DFT results

Task: estimate the PET-OMat-S (machine-learned potential) result for Cs2ZnCl4 (cesium zinc chloride) in P2_1/m.
Answer: average volume per atom 38 Å³/atom

Task: estimate the r2SCAN result for SnGe2N4 in I-42d.
Answer: average volume per atom 12 Å³/atom

Task: estimate the PBE result for Sn2AuAg4In5 in Cm.
Answer: average volume per atom 23 Å³/atom

Q: What does LDA give for Zn3F2Br4 in I4/mmm?
A: The average volume per atom is 23 Å³/atom.

Q: What does PET-OMAD-S (machine-learned potential) give for PtPd in C2/m?
A: The average volume per atom is 15 Å³/atom.

Q: What does MACE-MPA-0 (machine-learned potential) give for Lu2PtNiSb2 (lutetium platinum nickel antimonide) in R3m?
A: The average volume per atom is 22 Å³/atom.

Q: What does PBEsol give for AuCuSnBi intermetallic in P3m1?
A: The average volume per atom is 22 Å³/atom.

Task: estimate the PBE result for CuPt-ordered GaP0.5As0.5 in R3m.
Answer: average volume per atom 22 Å³/atom

Task: estimate the PBEsol result for NaLiTa2O6 in R3.
Answer: average volume per atom 12 Å³/atom

Task: estimate the r2SCAN result for Na2GeS3 in Cmc2_1.
Answer: average volume per atom 25 Å³/atom

Task: estimate the SCAN result for SiGe5 in P21.
Answer: average volume per atom 20 Å³/atom

Task: estimate the PET-OMAD-S (machine-learned potential) result for TiTa2Si6 in C222.
Answer: average volume per atom 14 Å³/atom

Q: What does PBE give for Ge2N2O in Imm2?
A: The average volume per atom is 14 Å³/atom.
When Ge2N2O (Cmc21) is measured, the volume is 13.68 Å³/atom (diffraction).

Task: estimate the r2SCAN result for Pt2GeSi in Pmn21.
Answer: average volume per atom 16 Å³/atom

Q: What does PET-OMAD-S+D3(BJ) (machine-learned potential) give for 1T-HfS2 in P-3m1?
A: The average volume per atom is 20 Å³/atom.

Task: estimate the PET-OMat-S+D3(BJ) (machine-learned potential) result for AuCuIn2O4 (gold copper indium oxide) in C2/m.
Answer: average volume per atom 14 Å³/atom

Task: estimate the PBEsol result for PtCoOSe in R3m.
Answer: average volume per atom 14 Å³/atom

Q: What does MACE-MPA-0 (machine-learned potential) give for C3Si5 in R3m?
A: The average volume per atom is 12 Å³/atom.

Task: estimate the PBE result for HfTaN2 (hafnium tantalum nitride) in P-6.
Answer: average volume per atom 12 Å³/atom

Task: estimate the MACE-MPA-0 (machine-learned potential) result for Sr2SnTiO6 (strontium tin titanium oxide) in P4/mmm.
Answer: average volume per atom 13 Å³/atom

Q: What does PBE give for SrPbHfTiO6 in Pmmm?
A: The average volume per atom is 13 Å³/atom.

Q: What does PBE give for KZnSb in P-6m2?
A: The average volume per atom is 33 Å³/atom.
Experimentally, KZnSb (P63/mmc) has a volume of 31.24 Å³/atom (diffraction).

Q: What does SevenNet-l3i5+D3(BJ) (machine-learned potential) give for Y3In2Ga2AlN8 in C222?
A: The average volume per atom is 12 Å³/atom.

Task: estimate the PBE result for Ta4Nb2CN2 in C2.
Answer: average volume per atom 14 Å³/atom

Task: estimate the MACE-MPA-0+D3(BJ) (machine-learned potential) result for ordered Mg0.5Zn0.5O in Pmc2_1.
Answer: average volume per atom 12 Å³/atom

Q: What does PBE give for ordered Ga0.6Al0.4Sb in I-4m2?
A: The average volume per atom is 30 Å³/atom.

Q: What does PET-OMat-S+D3(BJ) (machine-learned potential) give for Mg5Zn3Se6Te2 in P1?
A: The average volume per atom is 26 Å³/atom.

Task: estimate the PBEsol result for AuPd3In intermetallic in Cm.
Answer: average volume per atom 16 Å³/atom

Task: estimate the LDA result for zinc-blende SiGe in F-43m.
Answer: average volume per atom 21 Å³/atom

Task: estimate the SevenNet-l3i5 (machine-learned potential) result for Zn2SeTe in P-4m2.
Answer: average volume per atom 27 Å³/atom

Task: estimate the PBEsol result for Mg2STe in Pmn21.
Answer: average volume per atom 27 Å³/atom

Q: What does PBEsol give for In3Al2GaN6 (indium aluminum gallium nitride) in P31m?
A: The average volume per atom is 13 Å³/atom.